Calculated properties

YMn2Ge2 (space group I4/mmm); DFT (r2SCAN); volumetric mass density 6.31 g cm⁻³; formation energy with respect to competing phases -84 meV atom⁻¹; atomisation energy per atom 4.26 eV/atom; vs observed: density = 6.63 g/cm³ (ThCr2Si2 type, powder, 293 K, from lattice constants, neutron diffraction)
LuMn$_6$Ge$_6$ (space group P6/mmm); DFT-PBE; maximum on-site magnetic moment 2.05 μB; saturation magnetic polarisation J$_s$ 0.00 T; absolute value of the spin polarization at E$_F$ 0.0 %; FM stabilisation energy against the most favourable competing order -7 meV per magnetic atom; vs observed: ordered moment = 1.86 μB (for Mn, 300 K, neutron powder diffraction)